Calculations on Sc2HfIr2 (space group No. 164) (+1.5% uniaxial strain parallel to [11-20]) with r2SCAN meta-GGA yield a cell length a of 4.479 Å, a c-axis length of 5.641 Å, a D_calc of 10.96 g/cc, a mean NN distance of 2.746 Å, a minimum first-shell distance around Sc of 2.776 Å and a longest Sc–neighbour distance in the first coordination sphere of 3.255 Å.
With HSE06 hybrid DFT, we obtain for Rb2GeClBr3 (space group No. 71) a cell length a of 5.255 Å, a b-axis length of 5.478 Å, a c-axis length of 17.41 Å, a D_calc of 3.438 g/cc and a mean NN distance of 2.933 Å.
With r2SCAN meta-GGA, we obtain for K2NaLiZn2Te4 (space group No. 21) a cell length a of 6.339 Å, a b-axis length of 15.00 Å, a c-axis length of 6.335 Å, a D_calc of 4.132 g/cc and a mean NN distance of 2.942 Å.
With r2SCAN meta-GGA, we obtain for Ba2CuO2F2 (space group I4/mmm) a cell length a of 3.909 Å, a c-axis length of 14.64 Å, a D_calc of 6.060 g/cc and a mean NN distance of 2.386 Å.
With r2SCAN meta-GGA, we obtain for TiSnS4 (space group P2221) a cell length a of 5.687 Å, a b-axis length of 10.10 Å, a c-axis length of 5.665 Å, a D_calc of 3.008 g/cc and a mean NN distance of 2.319 Å.
With HSE06 hybrid DFT, we obtain for Si3GeC6 (space group Cm) (-0.75% biaxial strain in the (100) plane) a cell length a of 15.66 Å, a b-axis length of 3.005 Å, a c-axis length of 4.377 Å, a D_calc of 3.843 g/cc, a mean NN distance of 1.726 Å and a minimum first-shell distance around C of 1.608 Å.
Calculations on La2YO3 (space group No. 164) (under biaxial strain of -2.4% in the (0001) plane) with r2SCAN meta-GGA yield a cell length a of 3.430 Å, a c-axis length of 9.220 Å, a D_calc of 7.331 g/cc, a mean NN distance of 2.427 Å, a minimum first-shell distance around O of 2.316 Å and a longest O–neighbour distance in the first coordination sphere of 2.691 Å.
With HSE06 hybrid DFT, we obtain for Tl2H2I3Br (space group No. 42) (under biaxial strain of -0.5% in the (001) plane) a cell length a of 8.543 Å, a b-axis length of 11.24 Å, a c-axis length of 11.33 Å, a D_calc of 5.319 g/cc, a mean NN distance of 2.253 Å and a minimum first-shell distance around H of 1.522 Å.
Calculations on Al2PSb (space group No. 156) (+1.5% uniaxial strain parallel to [11-20]) with r2SCAN meta-GGA yield a cell length a of 4.102 Å, a c-axis length of 6.774 Å, a D_calc of 3.443 g/cc, a mean NN distance of 2.455 Å, a minimum first-shell distance around P of 2.381 Å and a longest P–neighbour distance in the first coordination sphere of 2.481 Å.
With r2SCAN meta-GGA, we obtain for Zr2Co2Ag (space group No. 71) (under biaxial strain of -0.75% in the (001) plane) a cell length a of 4.230 Å, a b-axis length of 5.238 Å, a c-axis length of 7.418 Å, a D_calc of 8.249 g/cc, a mean NN distance of 2.445 Å and a minimum first-shell distance around Ag of 2.611 Å.
With r²SCAN+D3(BJ), we obtain for BiSbSeTe2 (space group P2/m) (+0.75% uniaxial strain along [010]) a cell length a of 7.359 Å, a b-axis length of 4.278 Å, a c-axis length of 10.47 Å, a D_calc of 6.885 g/cc, a mean NN distance of 3.001 Å and a minimum first-shell distance around Bi of 3.047 Å.
Calculations on InGaAlP3 (space group P3m1) (+1% biaxial strain in the (0001) plane) with r2SCAN meta-GGA yield a cell length a of 4.000 Å, a c-axis length of 9.703 Å, a D_calc of 3.759 g/cc, a mean NN distance of 2.396 Å, a minimum first-shell distance around In of 2.501 Å and a longest In–neighbour distance in the first coordination sphere of 2.550 Å.
With r2SCAN meta-GGA, we obtain for CoBiS (space group Pmn21) (+1.5% biaxial strain in the (010) plane) a cell length a of 3.743 Å, a b-axis length of 4.922 Å, a c-axis length of 6.044 Å, a D_calc of 8.947 g/cc, a mean NN distance of 2.399 Å and a minimum first-shell distance around Co of 2.305 Å.
With HSE06+D3, we obtain for GaBr2I (space group No. 12) (P = 1 GPa) a cell length a of 12.37 Å, a b-axis length of 7.516 Å, a c-axis length of 7.424 Å, a D_calc of 4.167 g/cc, a mean NN distance of 2.366 Å and a minimum first-shell distance around Br of 2.268 Å.
Calculations on TaW3 (space group No. 71) (under biaxial strain of +2% in the (001) plane) with r2SCAN meta-GGA yield a cell length a of 3.258 Å, a b-axis length of 4.607 Å, a c-axis length of 8.891 Å, a D_calc of 18.23 g/cc, a mean NN distance of 2.743 Å and a minimum first-shell distance around Ta of 2.782 Å.
With HSE06 hybrid DFT, we obtain for BaTiV2O8 (space group No. 164) a cell length a of 5.492 Å, a c-axis length of 7.139 Å, a D_calc of 3.696 g/cc and a mean NN distance of 1.798 Å.
Calculations on Ta2Ni (space group No. 69) with r2SCAN meta-GGA yield a cell length a of 3.623 Å, a b-axis length of 4.200 Å, a c-axis length of 12.14 Å, a D_calc of 15.13 g/cc, a mean NN distance of 2.611 Å and an average nearest-neighbor distance around Ta (CN = 12) of 2.838 Å.
With r2SCAN meta-GGA, we obtain for Cu2InGaSe4 (space group No. 82) a cell length a of 5.702 Å, a c-axis length of 11.40 Å, a D_calc of 5.622 g/cc, a mean NN distance of 2.441 Å, a minimum first-shell distance around Ga of 2.440 Å and a longest Ga–neighbour distance in the first coordination sphere of 2.440 Å.
With r²SCAN+D3(BJ), we obtain for W2Ti2S7Se (space group P3m1) (+1.5% biaxial strain in the (0001) plane) a cell length a of 3.303 Å, a c-axis length of 24.50 Å, a D_calc of 5.501 g/cc, a mean NN distance of 2.436 Å, a minimum first-shell distance around W of 2.436 Å and a longest W–neighbour distance in the first coordination sphere of 2.436 Å.
Calculations on AgGaGeSe4 (space group I-4) with r2SCAN meta-GGA yield a cell length a of 5.833 Å, a c-axis length of 10.49 Å, a D_calc of 5.267 g/cc, a mean NN distance of 2.426 Å, a minimum first-shell distance around Ag of 2.650 Å and a longest Ag–neighbour distance in the first coordination sphere of 2.650 Å. Experiment gives AgGaGeSe4 (tetragonal, I-42d) a density of 5.389 g/cm³ (calculated from X-ray cell).
Calculations on ruthenium tetroxide (space group No. 15) (P = 6 GPa) with HSE06+D3 yield a cell length a of 8.707 Å, a b-axis length of 4.104 Å, a c-axis length of 7.920 Å, a D_calc of 4.339 g/cc, a mean NN distance of 1.666 Å and a minimum first-shell distance around O of 1.665 Å. Experimentally, RuO4 (monoclinic, C2/c) at ambient pressure has a density of 3.29 g/cm³ (relative density).
Calculations on AgScGeO4 (space group No. 82) with HSE06 hybrid DFT yield a cell length a of 5.280 Å, a c-axis length of 8.315 Å, a D_calc of 4.147 g/cc and a mean NN distance of 1.878 Å.
Calculations on zinc tin phosphide (space group No. 115) (under biaxial strain of -2% in the (001) plane) with r2SCAN meta-GGA yield a cell length a of 3.922 Å, a c-axis length of 5.739 Å, a D_calc of 4.627 g/cc, a mean NN distance of 2.395 Å, a minimum first-shell distance around P of 2.359 Å and a longest P–neighbour distance in the first coordination sphere of 2.505 Å. Experiment gives unstrained ZnSnP2 (chalcopyrite, I-42d) a density of 4.527 g/cm³ (X-ray).
Calculations on tellurium (space group No. 152) (-0.5% uniaxial strain parallel to [0001]) with HSE06 hybrid DFT yield a cell length a of 4.686 Å, a c-axis length of 5.776 Å, a D_calc of 5.787 g/cc, a mean NN distance of 2.791 Å, a minimum first-shell distance around Te of 2.791 Å and a longest Te–neighbour distance in the first coordination sphere of 2.791 Å. Experiment gives unstrained Te (hexagonal, P3121) a = 4.457, c = 5.927 Å. Experiment gives unstrained Te (hexagonal-rhombohedral, metallic, P3121) a density of 6.24 g/cm³.
With r2SCAN meta-GGA, we obtain for HfZrAsP (space group No. 187) a cell length a of 3.736 Å, a c-axis length of 12.63 Å, a D_calc of 8.169 g/cc and a mean NN distance of 2.624 Å.
Calculations on η-AuSn4 (space group No. 68) (-1.5% uniaxial strain parallel to [100]) with r2SCAN meta-GGA yield a cell length a of 6.392 Å, a b-axis length of 12.12 Å, a c-axis length of 6.549 Å, a D_calc of 8.794 g/cc, a mean NN distance of 2.880 Å and a minimum first-shell distance around Au of 2.880 Å. In the lab, AuSn4 (Ccce) shows a = 6.516 Å (298 K, Bond X-ray diffractometry, on the paper's own axes). In the lab, unstrained AuSn4 (η, PtSn4 type, Aea2) shows a density of 9.2 g/cm³.
Calculations on calcium orthostannate (space group No. 55) (under biaxial strain of -3% in the (001) plane) with HSE06 hybrid DFT yield a cell length a of 5.565 Å, a b-axis length of 9.449 Å, a c-axis length of 3.323 Å, a D_calc of 4.997 g/cc, a mean NN distance of 2.119 Å and a minimum first-shell distance around Ca of 2.289 Å. As measured, Ca2SnO4 (orthorhombic Pb2PtO4-type, Pbam) has a = 5.75, b = 9.699, c = 3.266 Å (powder XRD, on the paper's own axes).
With r2SCAN meta-GGA, we obtain for cadmium gallate (space group No. 111) a cell length a of 4.336 Å, a c-axis length of 5.230 Å, a D_calc of 5.333 g/cc, a mean NN distance of 1.902 Å, a minimum first-shell distance around O of 1.853 Å and a longest O–neighbour distance in the first coordination sphere of 1.853 Å. In experiments on CdGa2O4 (spinel, Fd-3m), the density is 6.62 g/cm³ (X-ray density).
With r2SCAN meta-GGA, we obtain for lithium niobate-type magnesium titanate (-1% uniaxial strain parallel to [0001]) a cell length a of 5.078 Å, a c-axis length of 13.60 Å, a D_calc of 3.943 g/cc, a mean NN distance of 1.895 Å, a minimum first-shell distance around Ti of 1.859 Å and a longest Ti–neighbour distance in the first coordination sphere of 1.859 Å. As measured, MgTiO3 (LiNbO3-type, R3c) has a = 5.077, c = 13.716 Å (quenched from 21 GPa and 1600 °C, measured at ambient pressure, powder X-ray diffraction). As measured, unstrained MgTiO3 (R-3) has a density of 3.91 g/cm³ (298 K).
With r2SCAN meta-GGA, we obtain for TiCr2 (space group Fd-3m) (+0.5% uniaxial strain along [111]) a cell length a of 6.827 Å, a D_calc of 6.340 g/cc, a mean NN distance of 2.549 Å, a minimum first-shell distance around Cr of 2.408 Å, a longest Cr–neighbour distance in the first coordination sphere of 2.419 Å and a mean transverse strain ε_trans of -0.158 %. Experiment gives unstrained TiCr2 (C15, Fd-3m) a = 6.91 Å.
With r2SCAN meta-GGA, we obtain for AuAlS2 (space group No. 166) a cell length a of 3.537 Å, a c-axis length of 21.41 Å, a D_calc of 6.187 g/cc, a mean NN distance of 2.325 Å, a minimum first-shell distance around Al of 2.405 Å and a longest Al–neighbour distance in the first coordination sphere of 2.405 Å.
Calculations on ScAlN2 (space group No. 156) (-1.5% uniaxial strain parallel to [11-20]) with r2SCAN meta-GGA yield a cell length a of 3.318 Å, a c-axis length of 5.221 Å, a D_calc of 3.364 g/cc, a mean NN distance of 1.935 Å, a minimum first-shell distance around Sc of 2.022 Å and a longest Sc–neighbour distance in the first coordination sphere of 2.161 Å.